Calculated properties

With r2SCAN+rVV10, we obtain for AlAs₃In₄Li₂Se₄ (C2) an enthalpy of formation of -0.78 eV per atom.
With r2SCAN+rVV10, we obtain for PtSb₂Sn (P1̄) a shear modulus of elasticity of 51 GPa and a Young's modulus of 130 GPa.
Calculations on Gd₂O₁₂W₃ (P2₁3) (window: 770 1250) with r2SCAN yield a frequency of the most intense IR-active phonon from 770 to 1250 cm⁻¹ of 823 cm⁻¹, an integrated intensity of the strongest infrared band in the 770–1250 cm⁻¹ region of 8281 km/mol per formula unit, a total IR intensity per unit volume between 770 and 1250 cm⁻¹ of 32.58 km/mol per Å³, a fraction of the full-spectrum IR intensity in the strongest line between 770 and 1250 cm⁻¹ of 57 % and a highest Γ-point phonon frequency without LO–TO splitting of 1010 cm⁻¹.
Calculations on IrSc₃Se₃ (Pm3̄m) with r2SCAN yield a shear modulus of elasticity of 47 GPa and a Young's modulus of 120 GPa.
Calculations on Al₆ScY (P4/mmm) with anisotropic Eliashberg theory in r2SCAN yield a superconducting transition temperature from anisotropic Eliashberg theory with the r2SCAN functional of 0.0 K.
Calculations on InGaSe3S2 (Cc) with r2SCAN+rVV10 yield an exfoliation energy of 19.2 meV Å⁻².
With rev-vdW-DF2, we obtain for BF₂NO₅S (P1) an enthalpy of formation of -1.49 eV per atom.
Calculations on Mg2AlC (R-3m) with r2SCAN yield a majority-minus-minority spin polarisation of the current of 0.00 %, a minimum plasma frequency over all directions of 3.12 eV, an ωp (maximum over directions) of 5.05 eV, a resistivity × mean free path (ρλ) of 21.7 10⁻¹⁶ Ω m², a product of bulk resistivity and mean free path along the most favourable axis of 18.0 10⁻¹⁶ Ω m² and a resistivity × electron MFP, worst axis of 37.0 10⁻¹⁶ Ω m².
With AMSET without the carriers' screening of phonons (r2SCAN's bands fitted to HSE06's, with spin-orbit coupling), we obtain for AgAu₂CuSi₂Te₈Zn₂ (P4̄) (temperature: 600, bands: hse06, carriers: holes, doping: 19) a p-type Seebeck coefficient S (10¹⁹ cm⁻³, 600 K, AMSET) of 340 μV K⁻¹, a peak thermoelectric power factor (PF) for holes calculated with AMSET at 600 K of 19.0 μW/(cm K²), a peak thermoelectric power factor (PF) for holes along the most favorable axis calculated with AMSET at 600 K of 19.7 μW/(cm K²), a thermoelectric power factor (PF) anisotropy ratio, best/worst axis, with hole doping optimized for the best axis (AMSET, T = 600 K) of 1.1 and a peak p-type ZT at 600 K with an assumed lattice thermal conductivity of 0.70.
With HSE06, we obtain for SeTe₃ (P3₁21) a calculated band-gap energy of 0.84 eV.
Calculations on the (111) face of GaNiTa (F4̄3m) (without spin polarization) with r2SCAN (remark: may be polar) yield a surface energy per unit area of 2.47 J/m².
With HSE06, we obtain for SSn (P4̄3m) a calculated band-gap energy of 0.92 eV. Measurements on SSn (orthorhombic, distorted NaCl) find a band gap of 1.09 eV (300 K, direct).
Calculations on HfO₂ (P4₂/nmc) with Boltzmann equation in the hybrid HSE06 yield a wave-like tunneling fraction of κL at 300 K from the Boltzmann transport equation with HSE06 of 11.00 %, a κph anisotropy ratio (max/min, 300 K, HSE06-BTE) of 1.15, a κL along the lowest-κ direction at 300 K (HSE06, BTE) of 3.76 W/(m K), an avg. phonon linewidth/frequency (300 K, BTE, HSE06) of 7.00 % and an orientation-averaged phonon thermal conductivity at 300 K calculated with the HSE06 hybrid functional of 4.13 W/(m K). Experiment gives HfO2 (phase not stated) a thermal conductivity of 1.14 W/(m K) (298 to 698 K).
With PBEsol, we obtain for Mg2ZnN2 (I4/mmm) a net spin moment of 0.00 Bohr magnetons per atom.
Calculations on vysotskite (PdS) (P4₂/m) (temperature: 600, bands: hse06, carriers: electrons, doping: 19) with perturbation theory (r2SCAN) yield an ε∞ used in AMSET of 19.5.
With r2SCAN, we obtain for beta-MnNi a maximum on-site magnetic moment of 3.78 μB, a saturation magnetization of 2.25 T, a spin polarization ratio at the Fermi energy (absolute value) of 39 % and an E(lowest non-FM order) − E(FM) of 141 meV per magnetic atom.
Calculations on Ac₃Os (R3̄c) with r2SCAN yield a logarithmic average phonon frequency ω_log in r2SCAN of 6.3 meV and a λep⟨(ħω)²⟩ of 17 meV².
With r2SCAN, we obtain for the (101̄3) face of wurtzite AlP a surface energy per unit area of 1.18 J/m².
Calculations on BaFFeKO₅W (C2) with r2SCAN+U yield a volume of 13.6 Å³ per atom.
With r2SCAN+D4, we obtain for C₂Hf₃ (P3̄m1) a volume of 14.8 Å³ per atom.
With r2SCAN, we obtain for IrNaO₂ (R3̄m) an incompressibility of 132 GPa.
Calculations on AlBi₄Cs₄Ga (Pnma) with r2SCAN yield a density ρ of 5.30 g/cc, an energy above the lowest-energy combination of other phases of 2 meV/atom and a cohesion energy of 2.30 eV per atom.
With r2SCAN+DMFT at 600 K with a fixed double counting, paramagnetic, with an assumed rate for phonons, we obtain for FeZn₃ (Pm3̄m) (double counting: fixed, bands: r2scan, kelvin: 600) a dc resistivity ρ at T = 600 K (DMFT) of 96 μΩ-cm.
With Boltzmann equation in r2SCAN, we obtain for CrMgS₄Sc (Imma) a relative coherence contribution to the lattice thermal conductivity at 300 K (BTE, r2SCAN) of 2.01 % and an average phonon broadening relative to mode frequency at 300 K from the BTE with the r2SCAN functional of 0.83 %.
With r2SCAN, we obtain for the (10-2) surface of NaAlSi6O(CN2)4N6 (P21) an ionisation energy of 5.90 eV.
With a model fitted to full electron-phonon transport (PBEsol, on bands fitted to HSE06's, with spin-orbit coupling), we obtain for Be₂CdHgTe₄ (I4̄2m) (carriers: holes) an optimal orientation-averaged p-type S²σ from a model fitted to full e-ph matrix elements of 6.7 μW/(cm K²).
Calculations on the (311) face of AlBe₂Pt (Fm3̄m) with r2SCAN yield a surface energy per unit area of 1.30 J/m².
With r2SCAN+rVV10, we obtain for chalcopyrite AgGaTe₂ an incompressibility of 49 GPa. Experimentally, AgGaTe2 (I-42d) has a bulk modulus of 41.2 GPa (by x-ray diffraction under pressure, on a powder).
Calculations on AsPdTi₆ (Pm3̄) with r2SCAN yield a volume of 15.9 Å³ per atom.
With r2SCAN+U, we obtain for Cu2Pa4O11 (C2221) an incompressibility of 134 GPa.
With r2SCAN, we obtain for H₈Na₆Rh (Fm3̄m) a volume of 13.1 Å³ per atom.
Calculations on O₃Pb₂Zn (Cmc2₁) with r2SCAN with independent particles and HSE06's gap yield a V-number of 15.5, a difference in optical absorption threshold between polarizations of 0.40 eV, an ε∞ (IPA) of 4.50, a photovoltaic efficiency limit for an absorber thickness of 500 nm of 0.6 % and an α(589 nm) of 0.00 per μm.